DFT results

AlAu2Ta in P63/mmc, #194 | HSEsol | average volume per atom: 17.1 Å3/atom
hexagonal-diamond germanium in P63/mmc, #194, uniaxial strain ε = +1.5% along [1-100] | GFN1-xTB (tight binding) | average volume per atom: 24.5 Å3/atom; vs lab value: unstrained Ge (Fd-3m): volume 22.64 Å³/atom (298 K, diffraction)
InAlGaAs2Sb in Cm | vdW-DF2 | average volume per atom: 30.2 Å3/atom
Hf3Nb5Ru4 in I4/mmm, #139, uniaxial strain ε = +1% along [001] | HSE | average volume per atom: 17.3 Å3/atom